Simulation summary

rhombohedral Ga4HgP4Se (#160)
functional: PBEsol
remark: without LO-TO splitting
top optical phonon: 369 cm⁻¹

triclinic Mo2O2IBr3 (#1)
functional: TM
remark: doubtful
density of states within about 0.2 eV of the Fermi level: 0.419 states/eV per atom
largest spin moment on one atom: 1.072 μB

monoclinic CaAu2GeSe2Te2 (#5)
functional: LDA
hole mass (harmonic mean over directions): 0.762 m_e

GaAl2P3 (P3m1), -1.2% biaxial strain in the (0001) plane
functional: GFN1-xTB (tight binding)
energy relative to the unstrained cell: 2.840 meV/atom
mean in-plane stress, positive in tension: -1.833 GPa

HgZnSe2 (I-42d)
functional: PBEsol
volume: 25.3 Å³ per atom

TaVMn (Imma)
functional: PBEsol
remark: without LO-TO splitting
top optical phonon: 416 cm⁻¹

trigonal Pb2Ir4Cu3 (#164)
functional: r2SCAN+SOC
density of states within about 0.2 eV of the Fermi level: 0.459 states/eV per atom

tetragonal AgPdBa2C (#123)
functional: PBEsol
volume: 26.0 Å³ per atom

tetragonal mercury selenide (HgSe) (#136)
functional: MACE-MPA-0 (machine-learned potential)
energy of formation: -0.18 eV per atom
measured: HgSe (α, F-43m): formation enthalpy -57 kJ/mol (298.15 K, evaluated from vapour pressure, emf and solubility data)

Zr3IrRh2Zn3 (P-62m)
functional: PBEsol
remark: doubtful
resistivity at 300 K: 131.8 μΩ cm

monoclinic Al3InP2Sb2 (#8)
functional: evGW@r2SCAN
calculated band gap: 1.68 eV

orthorhombic cadmium titanate (CdTiO3) (#36)
functional: r2SCAN
volume: 11.5 Å³ per atom
measured: CdTiO3 (Pna21): volume 11.03 Å³/atom (diffraction)

BaSrCa2P2O (I4mm), -0.5% uniaxial strain along [001]
functional: TM
calculated smallest direct gap: 0.787 eV

orthorhombic AlIn5P6 (#25)
functional: r2SCAN
volume: 24.8 Å³ per atom

monoclinic Zn2Mg4S4TeSe (#8), +4.5% shear deformation between [001] and [010]
functional: PET-OMat-S (machine-learned potential)
lowest optical phonon at the zone centre (negative if imaginary): 60.19 cm⁻¹

hexagonal SnPtLa (#187), under biaxial strain of -2.4% in the (11-20) plane
functional: r2SCAN
volume: 24.6 Å³ per atom
measured: unstrained SnPtLa (Pnma): volume 23.63 Å³/atom (diffraction)